crystal, symmetry, system, method, volume [Å³ per atom], experimental value
Ni2Ge, "P63/mmc, hexagonal", (11-20) in-plane biaxial strain of -1%, DFT (PBEsol), 11.3, -
InGa3Te2Se2, R3m, -1% biaxial strain in the (0001) plane, HSE06+D3(BJ), 26.7, -
WV3C4, P-6m2, -, DFT (r2SCAN), 9.5, -
ordered Cd0.6Hg0.4Se0.2Te0.8, "I-4m2, tetragonal", -, SG4, 33.2, -
Ca4PCl5, C2/m, -, DFT (r2SCAN), 27.5, -
chalcopyrite SnZnN2, "I-42d, tetragonal", (001) in-plane biaxial strain of -1%, r2SCAN+D3(BJ), 13.2, -
Ga4PN2Sb, "P-4m2, tetragonal", -, DFT-LDA, 16.8, -
MgP, "I4/mmm, tetragonal", -, B1WC, 23.9, -
ordered Ta0.125Nb0.875, "P4/mmm, tetragonal", -, GFN1-xTB (tight binding), 18.8, -
GaInPoSe2, "Cc, monoclinic", -, PET-MAD-S 1.6+D3(BJ) (machine-learned potential), 31.1, -
ordered Ge0.3Si0.7, "R3m, rhombohedral", (0001) in-plane biaxial strain of +0.75%, Tersoff (force field), 21.0, -
Cu3Rh2IrMg6, "C2/m, monoclinic", pressure: 6 GPa, r2SCAN+SOC, 14.1, -
Sb2Se2Te, R-3m, at 3 GPa, r2SCAN+D4, 27.0, Sb2Se2Te (R3m) at ambient pressure: volume 28.79 Å³/atom (diffraction)
RhCr, "Pmma, orthorhombic", pressure: 2 GPa, SevenNet-l3i5 (machine-learned potential), 13.0, -
zircon VScO4, -, pressure: 6 GPa, DFT (PBEsol), 11.2, VScO4 (I41/amd) at ambient pressure: volume 11.72 Å³/atom (diffraction)
AlCuMg, "Imma, orthorhombic", pressure: 5 GPa, hybrid DFT (HSE06), 15.1, -
SiO2, "P1, triclinic", -, PET-OMat-S (machine-learned potential), 17.5, volume 14.74 Å³/atom (diffraction)
ordered Cd0.75Hg0.25SbAs, "R3m, rhombohedral", -, r2SCAN+D3(BJ)+SOC, 24.7, -
Sr2Cr2OSe2F2, I4/mmm, at 12 GPa, DFT (r2SCAN), 15.4, -
HfZr2TaN4, P3m1, -, r2SCAN+SOC, 11.5, -
beta-Si3N4, -, (0001) in-plane biaxial strain of +0.5%, r2SCAN+rVV10, 10.4, "unstrained Si3N4 (P63/m): volume 10.40 Å³/atom (295 K, diffraction)"
ScRbO2, "P63/mmc, hexagonal", under uniaxial strain of +1% in the [1-100] direction, DFT (r2SCAN), 14.7, unstrained ScRbO2 (P63/mmc): volume 14.63 Å³/atom (diffraction)
Ti2SiC, "P4/mmm, tetragonal", under uniaxial strain of -1% in the [100] direction, DFT-LDA, 12.5, -
GaPOSe2S, "P1, triclinic", -, DFT (r2SCAN), 23.1, -